With DFT-PBEsol, we obtain for CdZrNi2In [Cmmm] (-0.5% uniaxial strain along [001]) a cell length a of 9.541 angstrom, a unit cell dimension b of 9.872 angstrom, a unit cell dimension c of 3.524 angstrom, a volumetric mass density of 8.723 g/cm3, a mean NN distance of 2.574 angstrom and a minimum first-shell coordination distance d_min of Cd of 2.697 angstrom. With DFT-PBEsol, we obtain for SbBN₂ [R3m] (-0.8% biaxial strain in the (0001) plane) a cell length a of 2.862 angstrom, a unit cell dimension c of 17.56 angstrom, a volumetric mass density of 6.424 g/cm3, a mean NN distance of 1.724 angstrom, a minimum first-shell coordination distance d_min of B of 1.535 angstrom and a longest B–neighbour distance in the first coordination sphere of 1.698 angstrom. With DFT-PBEsol, we obtain for InGa₃Al₂N₆ [Cm] (-1% uniaxial strain along [100]) a cell length a of 11.76 angstrom, a unit cell dimension b of 3.213 angstrom, a unit cell dimension c of 7.659 angstrom, a volumetric mass density of 5.491 g/cm3, a mean NN distance of 1.925 angstrom and a minimum first-shell coordination distance d_min of In of 2.079 angstrom. With DFT-PBEsol, we obtain for FeRhPtAl [Pmmm] (at 4.5 GPa) a cell length a of 3.361 angstrom, a unit cell dimension b of 3.969 angstrom, a unit cell dimension c of 3.970 angstrom, a volumetric mass density of 11.94 g/cm3, a mean NN distance of 2.601 angstrom and a minimum first-shell coordination distance d_min of Rh of 2.601 angstrom. Calculations on ordered As₂S₁.₅Te₁.₅ [C2/m] (at 3 GPa) with r2SCAN+D3(BJ) yield a cell length a of 19.04 angstrom, a unit cell dimension b of 3.792 angstrom, a unit cell dimension c of 6.414 angstrom, a volumetric mass density of 5.606 g/cm3, a mean NN distance of 2.553 angstrom and a mean distance d_avg of the 6 nearest atoms from the As site of 2.720 angstrom. Calculations on InNbS4 [P-6m2] (+1.6% biaxial strain in the (0001) plane) with PBE+D3(BJ) yield a cell length a of 3.455 angstrom, a unit cell dimension c of 11.74 angstrom, a volumetric mass density of 4.598 g/cm3, a mean NN distance of 2.552 angstrom, a minimum first-shell coordination distance d_min of Nb of 2.500 angstrom and a longest Nb–neighbour distance in the first coordination sphere of 2.500 angstrom. Calculations on Nb₃Cr₂N₅ [C2/m] (+2.4% biaxial strain in the (100) plane) with DFT-PBE yield a cell length a of 9.699 angstrom, a unit cell dimension b of 4.415 angstrom, a unit cell dimension c of 6.980 angstrom, a volumetric mass density of 7.236 g/cm3, a mean NN distance of 2.107 angstrom and a minimum first-shell coordination distance d_min of N of 2.050 angstrom. Calculations on Ti₂Ga [P6₃/mmc] (at 5 GPa) with DFT (LDA) yield a cell length a of 4.385 angstrom, a unit cell dimension c of 5.242 angstrom, a volumetric mass density of 6.295 g/cm3, a mean NN distance of 2.561 angstrom, a minimum first-shell coordination distance d_min of Ga of 2.532 angstrom and a longest Ga–neighbour distance in the first coordination sphere of 2.851 angstrom. Experimentally, Ti2Ga (B8_2 (Ni2In type), P63/mmc) at ambient pressure has a = 4.514 Å. Calculations on Pb2SnNbO6 [P4/mmm] (at 12 GPa) with DFT-PBEsol yield a cell length a of 5.638 angstrom, a unit cell dimension c of 3.982 angstrom, a volumetric mass density of 9.474 g/cm3, a mean NN distance of 2.146 angstrom and a mean distance d_avg of the 6 nearest atoms from the Nb site of 1.977 angstrom. Calculations on LiAgSn2 [P-3m1] (at 1 GPa) with DFT-PBE yield a cell length a of 4.408 angstrom, a unit cell dimension c of 5.370 angstrom, a volumetric mass density of 6.474 g/cm3, a mean NN distance of 2.757 angstrom, a minimum first-shell coordination distance d_min of Ag of 2.685 angstrom and a longest Ag–neighbour distance in the first coordination sphere of 2.828 angstrom. Calculations on cubic germanium(II) telluride with DFT-PBE yield a cell length a of 6.015 angstrom, a volumetric mass density of 6.110 g/cm3 and a mean NN distance of 3.008 angstrom. Experiment gives it a = 6.01 Å (rocksalt) and a density of 6.19 g/cm³ (β, cubic). Calculations on Mg₂CdHg₃O₆ [R3] (+2% biaxial strain in the (0001) plane) with DFT-PBEsol yield a cell length a of 6.101 angstrom, a unit cell dimension c of 17.17 angstrom, a volumetric mass density of 7.732 g/cm3, a mean NN distance of 2.081 angstrom, a minimum first-shell coordination distance d_min of Cd of 2.161 angstrom and a longest Cd–neighbour distance in the first coordination sphere of 2.249 angstrom. Calculations on CsKMnH6 [F-43m] with DFT-PBEsol yield a cell length a of 8.519 angstrom, a volumetric mass density of 2.503 g/cm3 and a mean NN distance of 1.957 angstrom. With DFT-PBEsol, we obtain for wurtzite gallium monoarsenide a cell length a of 3.990 angstrom, a unit cell dimension c of 6.575 angstrom, a volumetric mass density of 5.300 g/cm3, a mean NN distance of 2.448 angstrom, a minimum first-shell coordination distance d_min of As of 2.448 angstrom and a longest As–neighbour distance in the first coordination sphere of 2.459 angstrom. Experiment gives it a = 3.989, c = 6.564 Å (powder). Experiment gives GaAs (zincblende, F-43m) a density of 5.32 g/cm³ (300 K). With DFT-PBE, we obtain for CaMnSi [P4/nmm] (+1.5% uniaxial strain along [001]) a cell length a of 3.932 angstrom, a unit cell dimension c of 7.856 angstrom, a volumetric mass density of 3.366 g/cm3, a mean NN distance of 2.601 angstrom, a minimum first-shell coordination distance d_min of Mn of 2.393 angstrom and a longest Mn–neighbour distance in the first coordination sphere of 2.393 angstrom. In experiments on unstrained CaMnSi (P4/nmm), a = 4.181, c = 7.143 Å (diffraction). With DFT-PBEsol, we obtain for Co2InSb [C2/m] a cell length a of 12.20 angstrom, a unit cell dimension b of 4.142 angstrom, a unit cell dimension c of 5.104 angstrom, a volumetric mass density of 9.227 g/cm3, a mean NN distance of 2.526 angstrom and a β (conventional cell) of 98.30 °. With DFT-PBEsol, we obtain for Mo₃Ru₃P₂ [Pm] a cell length a of 5.056 angstrom, a unit cell dimension b of 2.961 angstrom, a unit cell dimension c of 7.499 angstrom, a volumetric mass density of 9.658 g/cm3, a mean NN distance of 2.427 angstrom and a β (conventional cell) of 90.56 °. Calculations on Cu₂MgSiO₄ [P3̄m1] with DFT-PBE yield a cell length a of 2.950 angstrom, a unit cell dimension c of 11.67 angstrom, a volumetric mass density of 4.598 g/cm3 and a mean NN distance of 1.858 angstrom. Calculations on NaFeMnO₄ [Imma] (-1.5% uniaxial strain along [001]) with DFT-PBE yield a cell length a of 5.961 angstrom, a unit cell dimension b of 6.164 angstrom, a unit cell dimension c of 8.647 angstrom, a volumetric mass density of 4.134 g/cm3, a mean NN distance of 1.975 angstrom and a minimum first-shell coordination distance d_min of Na of 2.146 angstrom. Calculations on TiSSe [P3̄m1] with PBE+D3(BJ) yield a cell length a of 3.381 angstrom, a unit cell dimension c of 12.00 angstrom, a volumetric mass density of 4.443 g/cm3 and a mean NN distance of 2.467 angstrom. Calculations on Mg5ZnO6 [Cmmm] (at 5 GPa) with DFT-r2SCAN yield a cell length a of 4.172 angstrom, a unit cell dimension b of 12.52 angstrom, a unit cell dimension c of 4.171 angstrom, a volumetric mass density of 4.312 g/cm3 and a mean NN distance of 2.075 angstrom. With DFT-PBEsol, we obtain for Mn₃Co₆Ga₂Sn [P3̄m1] (-3.6% uniaxial strain along [0001]) a cell length a of 4.077 angstrom, a unit cell dimension c of 9.586 angstrom, a volumetric mass density of 9.345 g/cm3, a mean NN distance of 2.354 angstrom, a minimum first-shell coordination distance d_min of Mn of 2.319 angstrom and a longest Mn–neighbour distance in the first coordination sphere of 2.878 angstrom. With DFT-r2SCAN, we obtain for ordered Mg₀.₅Zn₀.₅Se [Cm] (+0.8% biaxial strain in the (100) plane) a cell length a of 7.065 angstrom, a unit cell dimension b of 12.42 angstrom, a unit cell dimension c of 6.748 angstrom, a volumetric mass density of 4.168 g/cm3, a mean NN distance of 2.490 angstrom and a minimum first-shell coordination distance d_min of Zn of 2.455 angstrom. With DFT-r2SCAN, we obtain for V₃MoO₆ [R3] (+2.4% biaxial strain in the (0001) plane) a cell length a of 5.093 angstrom, a unit cell dimension c of 13.95 angstrom, a volumetric mass density of 5.480 g/cm3, a mean NN distance of 2.008 angstrom, a minimum first-shell coordination distance d_min of O of 1.977 angstrom and a longest O–neighbour distance in the first coordination sphere of 2.103 angstrom. With DFT-PBEsol, we obtain for CdScAlO₄ [R3m] a cell length a of 3.285 angstrom, a unit cell dimension c of 27.60 angstrom, a volumetric mass density of 4.796 g/cm3 and a mean NN distance of 2.031 angstrom. Calculations on SnZr2CGe2 [I-4m2] with DFT-r2SCAN yield a cell length a of 4.027 angstrom, a unit cell dimension c of 17.53 angstrom, a volumetric mass density of 5.355 g/cm3, a mean NN distance of 2.412 angstrom, a minimum first-shell coordination distance d_min of Ge of 2.615 angstrom and a longest Ge–neighbour distance in the first coordination sphere of 2.706 angstrom. With PBE+U, we obtain for Au₂MnF₆ [P4₂/mnm] a cell length a of 5.034 angstrom and a unit cell dimension c of 10.96 angstrom. With DFT-PBEsol, we obtain for InGaO₃ [R3c] a cell length a of 5.261 angstrom, a unit cell dimension c of 13.80 angstrom, a volumetric mass density of 7.003 g/cm3, a mean NN distance of 1.978 angstrom, a minimum first-shell coordination distance d_min of In of 2.114 angstrom and a longest In–neighbour distance in the first coordination sphere of 2.250 angstrom. With r2SCAN+D3(BJ), we obtain for titanium(III) oxide chloride [Pmmn] a cell length a of 3.247 angstrom, a unit cell dimension b of 3.998 angstrom, a unit cell dimension c of 7.426 angstrom, a volumetric mass density of 3.422 g/cm3, a mean NN distance of 2.138 angstrom and a minimum first-shell coordination distance d_min of Ti of 2.001 angstrom. In experiments on TiOCl (Pmmn), a = 3.38 Å (single crystal, X-ray diffraction, on the paper's own axes) and the density is 3.14 g/cm³ (FeOCl type, 293 K, pycnometry). Calculations on InGaAl2N4 [P3m1] with DFT-PBEsol yield a cell length a of 3.223 angstrom, a unit cell dimension c of 21.13 angstrom, a volumetric mass density of 5.147 g/cm3, a mean NN distance of 1.929 angstrom, a minimum first-shell coordination distance d_min of In of 2.069 angstrom and a longest In–neighbour distance in the first coordination sphere of 2.176 angstrom. With DFT-PBEsol, we obtain for Y2Sc3N5 [C2/m] (-1.5% biaxial strain in the (001) plane) a cell length a of 10.17 angstrom, a unit cell dimension b of 4.585 angstrom, a unit cell dimension c of 7.295 angstrom, a volumetric mass density of 5.208 g/cm3, a mean NN distance of 2.240 angstrom and a minimum first-shell coordination distance d_min of Y of 2.293 angstrom. Calculations on NiAl2In [P2/m] (+1.2% biaxial strain in the (001) plane) with DFT-PBE yield a cell length a of 5.353 angstrom, a unit cell dimension b of 3.076 angstrom, a unit cell dimension c of 8.560 angstrom, a volumetric mass density of 5.479 g/cm3, a mean NN distance of 2.637 angstrom and a minimum first-shell coordination distance d_min of In of 2.606 angstrom.